crystal & space group & functional & calculated band-gap energy [eV] & expt. \\
\hline
SrRhCu & Imma & r2SCAN meta-GGA & 0.0 & - \\
TaPd$_{12}$In$_{3}$ & P4/mmm & r2SCAN meta-GGA & 0.0 & - \\
1T-NiTe$_{2}$ & - & HSE06 hybrid DFT & 0.0 & band gap 0 eV (a metal, no gap) \\
VMo$_{3}$O$_{6}$ & R3 & r2SCAN+U & 1.4 & - \\
Bi$_{3}$SbS$_{6}$ & P2$_{1}$/m & G0W0 with spin-orbit coupling & 1.5 & - \\
Mg(IO$_{3}$)$_{2}$ & P3 & HSE06 hybrid DFT & 4.8 & - \\
Na$_{3}$AlAs$_{2}$ & Ibam & DD-r2SCANH with spin-orbit coupling & 2.2 & - \\
ZrP$_{2}$O$_{6}$F$_{2}$ & P$\bar{3}$m1 & HSE06 hybrid DFT & 6.0 & - \\